Formula & Space group & System & Functional & Atomic volume [A^3/atom] & experimental value \\
\hline
tin silicide (SnSi$_5$) & Imm2, no. 44 & - & LDA & 21.8 & - \\
3R-MoSe2 & R3m & - & rVV10 & 21.3 & - \\
trigonal BaSi$_2$ & P$\bar{3}$m1, no. 164 & under an applied pressure of 0.5 GPa & PBEsol & 24.2 & BaSi2 (P-3m1) at ambient pressure: volume 25.20 Å³/atom (diffraction) \\
lead hafnium titanium oxide (Pb$_2$HfTiO$_6$) & Imm2, no. 44 & under an applied pressure of 8 GPa & PBEsol & 13.2 & - \\
lead selenide (PbSe$_2$) & I4/mcm, no. 140 & -1.5% [100] uniaxial strain & PET-OMAD-S (machine-learned potential) & 26.1 & - \\
scandium niobium tin germanide (Sc$_4$Nb$_4$Sn$_3$Ge) & I4mm, no. 107 & - & PBEsol & 20.4 & - \\
InAg6Al & P-6m2 & - & MACE-MPA-0 (machine-learned potential) & 18.1 & - \\
strontium magnesium zinc hydride (SrMgZn$_2$H$_8$) & Cmmm, no. 65 & - & HSE06 & 11.2 & - \\
scandium germanide (ScGe) & Pnma, no. 62 & - & r2SCAN & 19.0 & - \\
Sn$_2$GeSi$_7$ & R3m, no. 160 & - & PBEsol & 22.9 & - \\
Ge$_3$SnC$_4$ & P$\bar{6}$m2, no. 187 & - & GFN1-xTB (tight binding) & 17.9 & - \\
strontium lanthanum yttrium fluoride (SrLaYF$_8$) & C2, no. 5 & - & vdW-DF-cx & 14.1 & - \\